GGA-PBEsol predicts that Ga₆NP₅ [Pmm2] has a wavenumber of the lowest-lying optical phonon at the Brillouin zone centre (negative if imaginary) of 71.46 cm⁻¹, a lattice thermal conductivity (κ_xx + κ_yy + κ_zz)/3 at 300 K of 28.49 W m-1 K-1 and a directionally averaged lattice thermal conductivity at 300 K without isotope scattering of 29.56 W m-1 K-1.
r2SCAN+SOC gives Au₂PdInSb [P3m1] a V/N of 21.6 Å3/atom.
GGA-PBEsol gives Ti₂Cu₃ [C2/m] a heat of formation of -0.05 eV/atom. Measurements on Ti2Cu3 (P4/nmm) find a formation enthalpy of -46.8 kJ/mol, or -0.09701 eV/atom (calorimetry).
r2SCAN meta-GGA gives Ni2ScGe2 [I4/mmm] a V/N of 14.9 Å3/atom.